crystal; symmetry; case; method; remark; result; measured
GeSi2N4; Cc; uniaxially strained by +1% along [010]; GFN1-xTB (tight binding); -; computed lowest direct band-gap energy E_dir 3.575 eV; -
TaSnPb2O6; P4/mmm; -; r²SCAN; doubtful: it includes the strain energy of another functional's geometry; formation energy -1.92 eV/atom; -
ordered Cd0.5Hg0.5S0.25Te0.75; Pm; -1.2% equibiaxial strain in (100); Stillinger-Weber (force field); -; volume per atom 31.0 Å^3/atom; -
Ga2NP; P3m1; -3.6% biaxial strain in the (0001) plane; PET-OMAD-S (machine-learned potential); -; "strain energy 27.11 meV atom⁻¹; direction-averaged in-plane stress σip (positive for tension) -8.279 GPa"; -
MoSeTe; P-6m2; (0001) in-plane biaxial strain of -4.5%, no out-of-plane cell relaxation; r2SCAN+D3(BJ); -; lowest optical phonon frequency at Γ (imaginary shown as negative) 31.02 cm^-1; -
Si clathrate VIII; -; under 1 GPa; GGA-PBE; -; volume per atom 22.1 Å^3/atom; Si (Fd-3m) at ambient pressure: volume = 20.02 Å³/atom (298 K, diffraction)
YMgKN2; P-4m2; -; TPSS; -; "harmonic mean of the directional hole effective masses 2.411 mₑ; Hill-averaged shear modulus GH 16.86 GPa; polycrystalline Young's modulus (Hill) 44.14 GPa; C11 97.95 GPa; C12 57.66 GPa"; -
Co3Cu5; P-6m2; -; EAM (force field); -; lowest optical phonon frequency at Γ (imaginary shown as negative) -79.70 cm^-1; -
ZnPt5Si; P4/mmm; -; LDA; -; volume per atom 14.7 Å^3/atom; -
NbW2Mo; Pmmm; -; LAK; -; computed E_gap 0.00 eV; -
Ba4Se3O; Pm-3m; -; HSE06@PBE; -; computed lowest direct band-gap energy E_dir 2.689 eV; -
HfN; F-43m; -; r2SCAN+SOC; -; computed E_gap 0.00 eV; HfN (Fm-3m): band gap = 0 eV (a metal, no gap)
NiTiGe half-Heusler; -; -; GGA-PBE; -; lowest optical phonon frequency at Γ (imaginary shown as negative) 234.9 cm^-1; -
ordered MoTe1.75S0.25; Cm; -; rev-vdW-DF2; doubtful; harmonic mean of the directional hole effective masses 2.963 mₑ; -
VZrSe4; Pc; -; r²SCAN; -; net magnetization 0.17 μB per atom; -
Se; Pmma; (010) in-plane biaxial strain of +1.5%, no out-of-plane cell relaxation; PET-OMat-S (machine-learned potential); doubtful: it relaxed to a cell whose proportions differ from the given one's by over 8%; "strain energy 1.402 meV atom⁻¹; direction-averaged in-plane stress σip (positive for tension) 0.427 GPa"; -